Computed values

With PBEsol, we obtain for NiHPO4·4H2O in P1 an atomic volume of 7.9 Å^3/atom. In experiments on YSb (Fm-3m), the volume is 29.28 Å³/atom (diffraction). With r2SCAN+rVV10, we obtain for CsCl-type YSb an atomic volume of 27.1 Å^3/atom. Calculations on HfTi8C in R3m with r2SCAN yield an atomic volume of 16.6 Å^3/atom. When Ba4TiP4 (P-43n) is measured, the volume is 31.70 Å³/atom (diffraction). With r2SCAN, we obtain for Ba4TiP4 in P-43n an atomic volume of 32.2 Å^3/atom. Calculations on hexagonal antiperovskite Ba3SbN in P63/mmc with r2SCAN+rVV10 yield an atomic volume of 32.5 Å^3/atom. With PBE, we obtain for Ag2MnTeO6 in R-3 an atomic volume of 11.6 Å^3/atom. With r2SCAN+rVV10, we obtain for CuInAs2S6 in P31c an atomic volume of 22.2 Å^3/atom. With PBE, we obtain for Cs5Mn6Sb4As2 in I4/mmm an atomic volume of 37.3 Å^3/atom. Experiment gives ErCu4Cd (F-43m) a volume of 15.40 Å³/atom (diffraction). Calculations on ErCu4Cd in F-43m with PBE yield an atomic volume of 15.5 Å^3/atom. Calculations on GdOF in R-3m with HSE06 yield an atomic volume of 13.9 Å^3/atom. With r2SCAN, we obtain for Li2AuF5 in P4/ncc an atomic volume of 14.2 Å^3/atom. With r2SCAN, we obtain for Cs2NiMnF6 in R-3m an atomic volume of 16.3 Å^3/atom. Experimentally, K2PtBr6 (Fm-3m) has a volume of 30.80 Å³/atom (diffraction). Calculations on K2PtBr6 in P21/c with PBE yield an atomic volume of 33.2 Å^3/atom. With r2SCAN, we obtain for KLiMoO4 in Cc an atomic volume of 16.9 Å^3/atom. Calculations on TlV2F6 in C2/m with r2SCAN+U yield an atomic volume of 16.1 Å^3/atom. In the lab, Cr3Si (Pm-3n) shows a volume of 11.81 Å³/atom (diffraction). Calculations on A15 Cr3Si with PBE yield an atomic volume of 11.5 Å^3/atom. With PBE, we obtain for Pb3I5Cl in P-1 an atomic volume of 63.9 Å^3/atom. Calculations on CsNiO2 in I-42d with r2SCAN yield an atomic volume of 17.5 Å^3/atom. With r2SCAN, we obtain for Cr5ReSi2 in P-4m2 an atomic volume of 12.1 Å^3/atom. With PBE, we obtain for Y2Os3B5 in C2 an atomic volume of 13.8 Å^3/atom. When AgNbO3 (Pbcm) is measured, the volume is 12.15 Å³/atom (292 K, diffraction). Calculations on AgNbO3 in R3 (nonmagnetic calculation) with r2SCAN yield an atomic volume of 12.3 Å^3/atom. In experiments on Cu2ZnSiS4 (Pmn21), the volume is 18.26 Å³/atom (296 K, diffraction). With r2SCAN, we obtain for Cu2ZnSiS4 in Pc an atomic volume of 17.9 Å^3/atom. With r2SCAN+rVV10, we obtain for KAuTe2 in P4/mbm an atomic volume of 32.7 Å^3/atom. With PBE, we obtain for Cs2KInBi2 in Ibam an atomic volume of 47.7 Å^3/atom.